Simulation summary

Y6IrO12 (space group R-3) was studied in DFT-r2SCAN, where its maximum on-site magnetic moment equals 1.22 μ_B, its μ_0M_s equals 0.00 T and its energy gain of the FM state over the most stable alternative spin configuration equals -2 meV per magnetic atom.
Chevrel-phase Mo6PuSe8 was studied in DFT-r2SCAN (remark: the magnetic order is undecided), where its maximum on-site magnetic moment equals 4.93 μ_B, its μ_0M_s equals 0.00 T, its magnitude of the spin polarisation of the Fermi-level density of states equals 0.00 % and its energy gain of the FM state over the most stable alternative spin configuration equals -4 meV per magnetic atom.
Within DFT-r2SCAN, HfMnO3 (space group R-3) is found to have a maximum on-site magnetic moment of 4.17 μ_B, a μ_0M_s of 0.00 T and an energy gain of the FM state over the most stable alternative spin configuration of -18 meV per magnetic atom.
Within DFT-r2SCAN, V2O3 (space group Ia-3) (remark: the magnetic order is undecided) is found to have a maximum on-site magnetic moment of 1.65 μ_B, a μ_0M_s of 0.91 T, a magnitude of the spin polarisation of the Fermi-level density of states of 100 % and an energy gain of the FM state over the most stable alternative spin configuration of 3 meV per magnetic atom. As measured, it has an ordered moment of 0.71 μB (cubic bixbyite, for V, 4 K, neutron powder diffraction).
VPt4Ag3 (space group R-3m) was studied in DFT-r2SCAN, where its maximum on-site magnetic moment equals 1.81 μ_B, its μ_0M_s equals 0.00 T, its magnitude of the spin polarisation of the Fermi-level density of states equals 0.00 % and its energy gain of the FM state over the most stable alternative spin configuration equals -56 meV per magnetic atom.
RuLa2LiO6 (space group P2_1/c) was studied in DFT-HSE06, where its maximum on-site magnetic moment equals 1.62 μ_B, its μ_0M_s equals 0.00 T and its energy gain of the FM state over the most stable alternative spin configuration equals -9 meV per magnetic atom. Experiment gives it an ordered moment of 2.2 μB (powder, for Ru, neutron diffraction).
Within r²SCAN+rVV10, Sn7Ga31TcSb16AsTe8 (space group Cm) is found to have a maximum on-site magnetic moment of 2.87 μ_B and a μ_0M_s of 0.03 T.
Within PBE0, Mo11Ta12CuO48 (space group C2) (remark: the magnetic order is undecided) is found to have a maximum on-site magnetic moment of 1.64 μ_B, a μ_0M_s of 0.04 T and an energy gain of the FM state over the most stable alternative spin configuration of -104 meV per magnetic atom.
Within DFT-r2SCAN, Sc27Y3Gd2O48 (space group R-3) (remark: the magnetic order is undecided) is found to have a maximum on-site magnetic moment of 6.83 μ_B, a μ_0M_s of 0.16 T and an energy gain of the FM state over the most stable alternative spin configuration of 0.0 meV per magnetic atom.
Within r²SCAN+U, Ba4Ni4MoO28P7 (space group P1) (remark: the magnetic order is undecided) is found to have a maximum on-site magnetic moment of 1.71 μ_B, a μ_0M_s of 0.02 T and an energy gain of the FM state over the most stable alternative spin configuration of -15 meV per magnetic atom.
Zn3Ti3C (space group Fd-3m) was studied in DFT-r2SCAN, where its maximum on-site magnetic moment equals 0.20 μ_B, its μ_0M_s equals 0.12 T, its magnitude of the spin polarisation of the Fermi-level density of states equals 23 % and its energy gain of the FM state over the most stable alternative spin configuration equals 4 meV per magnetic atom.
MnZrSi (space group P-62m) was studied in DFT-r2SCAN, where its maximum on-site magnetic moment equals 3.25 μ_B, its μ_0M_s equals 0.64 T, its magnitude of the spin polarisation of the Fermi-level density of states equals 45 % and its energy gain of the FM state over the most stable alternative spin configuration equals 89 meV per magnetic atom.
Sr10CoFe4Mo5O30 (space group P-1) was studied in r²SCAN+U, where its maximum on-site magnetic moment equals 3.54 μ_B, its μ_0M_s equals 0.00 T and its energy gain of the FM state over the most stable alternative spin configuration equals -9 meV per magnetic atom.
V2Y2Si3O12 (space group I-42d) was studied in r²SCAN+U+rVV10 (remark: the magnetic order is undecided), where its maximum on-site magnetic moment equals 1.52 μ_B, its μ_0M_s equals 0.00 T and its energy gain of the FM state over the most stable alternative spin configuration equals 0.0 meV per magnetic atom.
Within DFT-r2SCAN, ZnCuNi2 (space group Pmma) (remark: the magnetic order is undecided) is found to have a maximum on-site magnetic moment of 0.36 μ_B, a μ_0M_s of 0.14 T, a magnitude of the spin polarisation of the Fermi-level density of states of 61 % and an energy gain of the FM state over the most stable alternative spin configuration of 1 meV per magnetic atom.
Within DFT-r2SCAN, InPdRh3FeMn2 (space group Pmn2_1) is found to have a maximum on-site magnetic moment of 3.99 μ_B, a μ_0M_s of 1.35 T, a magnitude of the spin polarisation of the Fermi-level density of states of 4 % and an energy gain of the FM state over the most stable alternative spin configuration of 40 meV per magnetic atom.
Mn4NiBi3 (space group P2/m) was studied in DFT-r2SCAN, where its maximum on-site magnetic moment equals 3.86 μ_B, its μ_0M_s equals 1.00 T, its magnitude of the spin polarisation of the Fermi-level density of states equals 15 % and its energy gain of the FM state over the most stable alternative spin configuration equals 4 meV per magnetic atom.
eskolaite (Cr2O3) was studied in DFT-HSE06, where its maximum on-site magnetic moment equals 2.42 μ_B, its μ_0M_s equals 0.00 T and its energy gain of the FM state over the most stable alternative spin configuration equals -58 meV per magnetic atom. Experiment gives it an ordered moment of 2.8 μB (corundum, for Cr, neutron diffraction).
Within DFT-r2SCAN, GaAg2O3 (space group P6_3/mcm) is found to have a maximum on-site magnetic moment of 0.69 μ_B, a μ_0M_s of 0.00 T and an energy gain of the FM state over the most stable alternative spin configuration of -13 meV per magnetic atom.
VNi24Zn5O30 (space group C2/m) was studied in r²SCAN+U, where its maximum on-site magnetic moment equals 2.24 μ_B, its μ_0M_s equals 0.06 T and its energy gain of the FM state over the most stable alternative spin configuration equals -74 meV per magnetic atom.
Within r²SCANh, LiCu7Mo3O20Cl (space group Pm) (remark: the magnetic order is undecided) is found to have a maximum on-site magnetic moment of 0.70 μ_B, a μ_0M_s of 0.03 T and an energy gain of the FM state over the most stable alternative spin configuration of -9 meV per magnetic atom.
V5Se8 (space group P-1) was studied in DFT-PBEsol, where its maximum on-site magnetic moment equals 1.38 μ_B, its μ_0M_s equals 0.00 T, its magnitude of the spin polarisation of the Fermi-level density of states equals 0.00 % and its energy gain of the FM state over the most stable alternative spin configuration equals -15 meV per magnetic atom.
Within r²SCAN+U, Ba3HgMn2(SO4)6 (space group P312) (remark: the magnetic order is undecided) is found to have a maximum on-site magnetic moment of 4.33 μ_B, a μ_0M_s of 0.22 T and an energy gain of the FM state over the most stable alternative spin configuration of 0.0 meV per magnetic atom.
Within r²SCAN+rVV10, Cs2Ba25Ti2O28 (space group I4mm) (remark: the magnetic order is undecided) is found to have a maximum on-site magnetic moment of 0.17 μ_B, a μ_0M_s of 0.01 T and a magnitude of the spin polarisation of the Fermi-level density of states of 3 %.